| compound | space group | system | theory | remark | E_form [eV/atom] | expt. |
|---|---|---|---|---|---|---|
| cubic CdCl₃Rb | Pm3̄m, #221 | - | revTPSS | doubtful: it includes the strain energy of another functional's geometry | -1.48 | CdCl3Rb (Pnma): formation enthalpy = -856.3 kJ/mol (by solution calorimetry) |
| Mo₂Se₈TaW | P6̄m2, #187 | - | r²SCAN | doubtful: it includes the strain energy of another functional's geometry | -0.74 | - |
| Cu6SnGe | P4/mmm | - | r²SCAN+rVV10 | - | 0.04 | - |
| B₃N₄Sc | Amm2, #38 | - | MS2 | doubtful: it includes the strain energy of another functional's geometry | -0.77 | - |
| CdPbSe₂ | P3m1, #156 | - | LDA | doubtful: it includes the strain energy of another functional's geometry | -0.34 | - |
| Hf2TiSe4Te2 | Cm | - | MACE-MPA-0 (machine-learned potential) | doubtful: it includes the strain energy of another functional's geometry | -1.12 | - |
| Co₃Ga₆Ni₂Rh | I4/mmm, #139 | - | mBEEF | doubtful: it includes the strain energy of another functional's geometry | -0.46 | - |
| GeHf₂SiV₂ | I4mm, #107 | - | SCAN | doubtful: it includes the strain energy of another functional's geometry | -0.71 | - |
| ordered BeS₀.₅Se₀.₅ | I4̄2d, #122 | - | PBEsol+D3(BJ) | - | -0.96 | - |
| Al₂As₂In₂NP | Aem2, #39 | - | PET-OMAD-S (machine-learned potential) | - | -0.29 | - |
| HInOSe | P2₁/m, #11 | - | GGA-PBEsol | - | -0.98 | - |
| AlB₂InSb₄ | I4̄2m, #121 | - | HSE | - | 0.27 | - |
| Ta2NiAs | P21/m | - | r²SCAN | - | -0.45 | - |
| ordered Sn₀.₁₂₅Ge₀.₁₂₅Si₀.₇₅ | C2, #5 | C2 ordering | GGA-PBEsol | - | 0.06 | - |
| Mo₂Se₆Sn | Cm, #8 | - | r²SCAN+D3(BJ) | - | -0.44 | - |
| Si₂Sn₃Y₂ | C2/m, #12 | - | LDA | doubtful: it includes the strain energy of another functional's geometry | -0.47 | - |
| Ba₂PdPtSn₄ | Amm2, #38 | - | MACE-MPA-0 (machine-learned potential) | - | -0.72 | - |
| Cu₂S₅Y₂Zn | Cm, #8 | - | MACE-MPA-0+D3(BJ) (machine-learned potential) | - | -1.15 | - |
| CoFeGeV | P4mm, #99 | - | TM | - | -0.24 | - |
| FeCu4CoAl6 | Amm2 | - | PET-OMat-S (machine-learned potential) | - | -0.29 | - |
| CdHg4S5 | I-4 | - | HSE | - | -0.32 | - |
| Ta3MoN2 | P-3m1 | P-3m1 order with 12% unlike pairs | GGA-PBEsol | - | -0.75 | - |
| Cl₅H₂In | P1, #1 | - | r²SCAN | doubtful: it includes the strain energy of another functional's geometry | -0.90 | - |
| InPt₂Y₂ | P4/mbm, #127 | - | rMS-RPBEl | - | -1.10 | - |